B6 Ni21 Sc2 in Fm-3m, no. 225 was studied in DFT (r2SCAN), where its average Bader volume per Sc atom equals 9.5 Å^3, its average Bader volume per Ni atom equals 10.7 Å^3 and its average Bader volume per B atom equals 7.2 Å^3. Ag2 F4 Pd1 in I4/mmm, no. 139 was studied in hybrid DFT (HSE06), where its calculated minimum direct energy gap equals 3.64 eV and its bandgap calculated with spin–orbit coupling (SOC) equals 3.24 eV. VPd7 in I4/mmm was studied in DFT (r2SCAN), where its n(V 3d) per atom summed over filled states equals 3.6, its vanadium 3d band centre (filled states only, Fermi level at zero) equals -2.11 eV, its n(Pd 4d) per atom summed over filled states equals 9.3 and its palladium 4d band centre (filled states only, Fermi level at zero) equals -2.77 eV. Within DFT (r2SCAN), Au4 Ba1 Mg2 Zn1 in R-3m, no. 166 is found to have a CIELAB lightness L* of 85, an a* of 1, a b* of -6 and a chroma in the CIE L*a*b* colour space of 6. RbNaCaCl4 in Imma was studied in r2SCAN+rVV10, where its average Bader volume per Rb atom equals 29.3 Å^3, its average Bader volume per Na atom equals 10.3 Å^3, its average Bader volume per Ca atom equals 13.3 Å^3 and its average Bader volume per Cl atom equals 37.9 Å^3. Ba2 C2 Ni1 in P-3m1, no. 164 was studied in DFT (r2SCAN), where its n(Ba 5p) per atom summed over filled states equals 6.0, its barium 5p band centre (filled states only, Fermi level at zero) equals -14.27 eV, its n(Ni 3d) per atom summed over filled states equals 8.9, its nickel 3d band centre (filled states only, Fermi level at zero) equals -2.03 eV, its n(C 2p) per atom summed over filled states equals 3.6 and its carbon 2p band centre (filled states only, Fermi level at zero) equals -4.92 eV. Hf1 Pd6 Sc5 in Immm, no. 71 was studied in DFT (r2SCAN), where its density of states at the Fermi level with spin-orbit coupling equals 0.67 per eV per atom. Within DFT (r2SCAN), Sr2Mn3Bi2O2 in I4/mmm is found to have a highest spin moment in any atom-centred sphere of 4.13 μB. Within r2SCAN+U+rVV10 shifted to the HSE06 gap, TlPbMn2Cl8 in P-3 is found to have a long-wavelength refractive index of 2.63, an optical permittivity ε_opt of 6.91, a refractive index at a wavelength of 589 nm of 1.69, a Δn(λ → ∞) of 0.492, a birefringence at 589 nm of 0.246 and a direct absorption edge (α = 1 μm⁻¹) of 0.72 eV. Within r2SCAN+U shifted to the HSE06 gap, tavorite lithium iron fluorosulphate in P-1, no. 2 is found to have a long-wavelength refractive index of 1.61, an optical permittivity ε_opt of 2.61, a refractive index at a wavelength of 589 nm of 1.63, a Δn(λ → ∞) of 0.017, a birefringence at 589 nm of 0.017 and an Abbe number of 66. pyrochlore Am2Hf2O7 was studied in DFT (r2SCAN), where its n(O 2p) per atom summed over filled states equals 4.9 and its barycentre of the filled part of the O 2p band referenced to the valence band edge E_v equals -4.13 eV. Within DFT (r2SCAN), Ir3In7 in Im-3m is found to have an atomic volume of 21.1 Å3/atom. Rb3Cm(PO4)2 in P-3m1 was studied in DFT (r2SCAN), where its hole eff. mass (ab plane) equals 8.0 m_0 and its effective hole mass along the crystallographic c axis equals 19 m_0. Within r2SCAN+rVV10, chromium(III) telluride in R-3, no. 148 is found to have a magnetic moment per atom of 1.21 μB/atom. Measurements on Cr2Te3 (P-31c) find a net moment of 0.8 μB/atom (from magnetisation measurements). Within DFT (r2SCAN), Mg1 Rh3 in I4/mmm, no. 139 is found to have an unscreened Drude ħω_p of 4.63 eV, a lowest principal unscreened plasma frequency of 3.80 eV, an energy of the lowest plasmon mode of 8.34 eV, a plasmonic figure of merit −ε′/ε″ at 633 nm of 0.42, an opaque-surface solar absorptance α_sol of 30 % and a VLT (10 nm film) of 14 %. Within DFT (r2SCAN), Pr1 Tl3 in Pm-3m, no. 221 (remark: 4f levels left out) is found to have a bandgap calculated with spin–orbit coupling (SOC) of 0.00 eV. FeCo2GaN in P4/mmm was studied in DFT (r2SCAN), where its optical dielectric constant (real part, 633 nm) equals 4.7 and its absorptive part ε_2 of the complex permittivity for 633 nm light equals 18. Within DFT (r2SCAN), F1 O2 Sb1 in Pnna, no. 52 is found to have a CBM effective mass of 0.48 m_0. Within r2SCAN+U, Ba1 Cr2 La2 O9 Ti1 in Cmmm, no. 65 is found to have a magnitude of the La quadrupole coupling constant of 15.8 MHz, a position of the highest-frequency peak in the lanthanum NQR spectrum of 3.22 MHz, a chromium electric field gradient (V_zz) of 0.61 ×10²¹ V/m², an electric field gradient asymmetry η at the chromium nucleus of 0.28, a magnitude of the Cr quadrupole coupling constant of 2.22 MHz and a position of the highest-frequency peak in the chromium NQR spectrum of 1.12 MHz. Pd7 Pt4 Ru1 in P-3m1, no. 164 was studied in DFT (r2SCAN), where its shortest Ru–Pd distance equals 2.68 Å, its shortest Pd–Pd distance equals 2.75 Å and its shortest Pt–Pt distance equals 2.75 Å. La6P5Se in C2/m was studied in r2SCAN+rVV10, where its shortest La–P distance equals 2.96 Å and its shortest La–Se distance equals 3.09 Å. Co1 Ge1 Na2 O4 in Pmn21, no. 31 was studied in r2SCAN+U, where its shortest Ge–O distance equals 1.75 Å, its shortest Co–O distance equals 1.95 Å and its shortest Na–O distance equals 2.23 Å. Within DFT (r2SCAN), Au2 Nb2 Ta1 in I4/mmm, no. 139 is found to have a ρλ along the worst axis of 19.4 ×10⁻¹⁶ Ω m². Within r2SCAN+rVV10, Ra4 S6 U1 in R-3c, no. 167 is found to have a magnetic moment per atom of 0.18 μB/atom. tavorite lithium manganese hydroxyphosphate was studied in r2SCAN+U, where its n(O 2p) per atom summed over filled states equals 5.1 and its barycentre of the filled part of the O 2p band referenced to the valence band edge E_v equals -3.70 eV. Within DFT (r2SCAN), Ge2 Sc1 Zr1 in P2/c, no. 13 is found to have an unscreened Drude ħω_p of 2.16 eV, a lowest principal unscreened plasma frequency of 2.06 eV, an energy of the lowest plasmon mode of 16.98 eV, an opaque-surface solar absorptance α_sol of 48 %, a VLT (10 nm film) of 26 % and a width of the energy range where the principal components of Re ε differ in sign of 0.00 eV. Within r2SCAN shifted to the HSE06 gap, F4 Hg1 Rb2 in I4/mmm, no. 139 is found to have a direct absorption edge (α = 1 μm⁻¹) of 5.23 eV, a calculated onset energy in excess of the band gap E_g of 1.61 eV, a direct absorption edge (α = 10 μm⁻¹) of 5.30 eV, an α_direct at λ = 589 nm of 0.00 per μm and a η_max of an ideal 0.5 μm thick solar cell (direct transitions only) of 0.0 %. Within DFT (r2SCAN), La2Pd4InAl in P-3m1 is found to have an optical reflectivity R at 450 nm of 37 %, an optical reflectivity R at 550 nm of 36 %, an optical reflectivity R at 633 nm of 52 % and an optical reflectivity R at 650 nm of 55 %. MoIrPt2 in Pmm2 was studied in DFT (r2SCAN), where its imaginary dielectric function ε_2 (interband only) at 3 eV equals 25 and its imaginary dielectric function ε_2 (interband only) at 5 eV equals 7.8. AcBi2O4Br in P4/mmm was studied in DFT (r2SCAN), where its average partial charge on bismuth by Bader partitioning equals 1.86 e, its average partial charge on actinium by Bader partitioning equals 2.29 e, its average partial charge on oxygen by Bader partitioning equals -1.32 e and its average partial charge on bromine by Bader partitioning equals -0.72 e. Within r2SCAN shifted to the HSE06 gap, Cu2 Ga1 In1 S4 in I-42m, no. 121 is found to have a calculated onset energy in excess of the band gap E_g of 0.03 eV, a direct absorption edge (α = 10 μm⁻¹) of 2.75 eV, an α_direct at λ = 589 nm of 5.4 per μm and a η_max of an ideal 0.5 μm thick solar cell (direct transitions only) of 31.1 %. B1 Ga8 Ir4 in I41/acd, no. 142 was studied in DFT (r2SCAN), where its atomic volume equals 14.8 Å3/atom. In experiments on it, the volume is 14.76 Å³/atom (diffraction).